Computed values

Formula & Space group & experimental value & Method & Volume [Å³ per atom] \\
\hline
LaYFe4B4 & P4/mmm & - & r²SCAN & 12.9 \\
Dy₄MgO₄Cl₆ & R3̄m, No. 166 & - & r2SCAN+rVV10 & 19.8 \\
KCu₇Se₈ & I4̄m2, No. 119 & - & r²SCAN & 21.3 \\
Th4Ge3 & R-3m & - & r²SCAN & 30.1 \\
AuGaPo₂ & I4̄2d, No. 122 & - & r2SCAN+rVV10 & 32.9 \\
Na2CaSiO4 & Pc & Na2CaSiO4 (P213): volume = 13.08 Å³/atom (diffraction) & GGA-PBEsol & 14.2 \\
KLiZnO2 & I-4m2 & - & r2SCAN+rVV10 & 12.9 \\
AgI₂ & C2/m, No. 12 & - & r2SCAN+rVV10 & 36.3 \\
CsLiBrCl & P4/nmm, No. 129 & - & r2SCAN+rVV10 & 29.7 \\
LiBa₂CuP₂ & Pnma, No. 62 & - & r²SCAN & 24.5 \\
elpasolite Rb₂KGaF₆ & - & - & r2SCAN+rVV10 & 16.6 \\
Hf₃NbC₄ & Pm3̄m, No. 221 & - & r²SCAN & 12.1 \\
Sb₂O₃ (antimony(III) oxide) & P3̄c1, No. 165 & Sb2O3 (Fd-3m): volume = 17.17 Å³/atom (diffraction) & r2SCAN+rVV10 & 22.0 \\
HfNbMo₄ & F4̄3m, No. 216 & - & r²SCAN & 17.5 \\
TaV₃H₄ & C2/m, No. 12 & - & r²SCAN & 8.5 \\
CaHg2B6O12 & C2 & - & HSE & 12.4 \\